## C4H2N4S4 (C2/c), at 3 GPa
HSE06+D3 results
theoretical direct gap E$_g$,dir: 4.277 eV

## Pb$_2$TiO$_4$ (I4/mmm, no. 139), under 12 GPa pressure
DFT-PBEsol results
theoretical direct gap E$_g$,dir: 1.312 eV

## C6H3I2NSe3 (P-1)
rSCAN results
theoretical direct gap E$_g$,dir: 0.743 eV

## NaLiCa2Br6 (R3), on the lattice of NaLiCa2Cl6
HSEsol results
theoretical direct gap E$_g$,dir: 6.136 eV

## Cd$_5$Be$_3$Se$_6$Te$_2$ (R3m, no. 160)
hybrid DFT (HSE06) results
theoretical direct gap E$_g$,dir: 0.847 eV

## LiAgB$_2$S$_4$ (I-4, no. 82), [110], [001] shear strain component = +1.12%
DFT-PBEsol results
theoretical direct gap E$_g$,dir: 2.326 eV

## W2CuYO8 (P-1)
hybrid DFT (HSE06) results
theoretical direct gap E$_g$,dir: 2.671 eV

## CuInSn$_2$O$_6$ (R3, no. 146), uniaxial strain ε = -3% along [0001]
hybrid DFT (HSE06) results
remark: doubtful
theoretical direct gap E$_g$,dir: 0.445 eV

## BTe (Fmm2), +3.38% shear strain between [010] and [100]
DFT (LDA) results
remark: doubtful: the k-points may have missed a band edge, or a crossing of bands
theoretical direct gap E$_g$,dir: 2.276 eV

## Cd5HgSe4Te2 (P3m1)
hybrid DFT (HSE06) results
theoretical direct gap E$_g$,dir: 0.578 eV

## β-copper(I) gallium oxide
mBEEF results
theoretical direct gap E$_g$,dir: 0.276 eV
measured: optical gap 1.47 eV (at an unstated temperature, by diffuse reflectance, on a powder)

## C$_3$H$_5$ClN$_2$Se (P2$_1$/c, no. 14)
r2SCAN+D3(BJ) results
theoretical direct gap E$_g$,dir: 4.099 eV

## CsMg$_4$SbBi$_2$ (P4/mmm, no. 123)
hybrid DFT (HSE06) results
theoretical direct gap E$_g$,dir: 1.347 eV
isotropic shear modulus μ (Hill approximation): 14.09 GPa
Hill Young's modulus E$_H$: 34.59 GPa
C$_{11}$: 58.80 GPa
C$_{12}$: 8.50 GPa
C$_{13}$: 9.29 GPa

## 27H-carborundum, biaxial ε$_∥$ = +0.5%, (0001) plane
hybrid DFT (HSE06) results
theoretical direct gap E$_g$,dir: 4.070 eV
strain-induced change in total energy: 1.002 meV atom⁻¹
mean in-plane stress σ$_∥$ (positive = tensile): 3.091 GPa
measured: unstrained SiC (3C, F-43m): smallest direct gap 6.0 eV (298 K)

## stishovite (silicon(IV) oxide)
HSE06@PBE results
theoretical direct gap E$_g$,dir: 7.694 eV
measured: optical gap 8.75 eV (single crystal, 290 K, optical absorption threshold)

## GeI4 (I-42m), at 6 GPa
SCAN+rVV10 results
theoretical direct gap E$_g$,dir: 1.442 eV

## LuF$_3$ (lutetium(III) fluoride) (Pmmn, no. 59)
hybrid DFT (HSE06) results
theoretical direct gap E$_g$,dir: 8.713 eV

## BaBiSe$_3$ (P-1, no. 2)
hybrid DFT (HSE06) results
remark: doubtful: the k-points may have missed a band edge, or a crossing of bands
theoretical direct gap E$_g$,dir: 0.520 eV

## CsHSb$_2$MoO$_9$ (P2$_1$/c, no. 14), in the CsHP$_2$MoO$_9$ lattice
DD-r2SCANH+SOC results
theoretical direct gap E$_g$,dir: 4.887 eV

## RbBrF$_2$ (R-3m, no. 166), in the CsBrF$_2$ lattice
DFT (r2SCAN) results
theoretical direct gap E$_g$,dir: 3.589 eV

## CaMgHg2Zn3S7 (Cm), at 2 GPa
hybrid DFT (HSE06) results
theoretical direct gap E$_g$,dir: 2.482 eV

## tetragonal hafnium(IV) oxide, uniaxial strain ε = +1.6% along [110]
hybrid DFT (HSE06) results
theoretical direct gap E$_g$,dir: 6.318 eV
strain-induced change in total energy: 4.001 meV atom⁻¹
uniaxial stress (tension positive): 7.699 GPa
measured: unstrained HfO2 (phase not stated): smallest direct gap 5.9 eV

## Pb$_3$In$_4$O$_9$ (R32, no. 155)
DFT (r2SCAN) results
theoretical direct gap E$_g$,dir: 2.424 eV

## Hf2Pt2S3Se5 (P3m1), +2% uniaxial strain along [1-100]
DFT-PBEsol results
theoretical direct gap E$_g$,dir: 0.919 eV